Computed values

| Crystal | Space group | Functional | Elastic stiffness c33 [GPa] | Elastic stiffness c44 [GPa] | Elastic stiffness c66 [GPa] | measured |
|---|---|---|---|---|---|---|
| rock-salt lithium chloride | - | revPBE | 41.5 | 23.3 | 23.3 | C44 24.95 GPa (single crystal, 300 K) |
| CaZn2 | Imma | rVV10 | 69.3 | 21.2 | 15.2 | - |
| Ba₄Ru₃O₁₀ (barium ruthenium oxide) | Cmce, orthorhombic | vdW-DF2 | 131 | 45.6 | 30.9 | - |
| BaV₂O₆·H₂O | P2₁2₁2₁, orthorhombic | r2SCAN0 | 34.4 | 15.7 | 28.9 | - |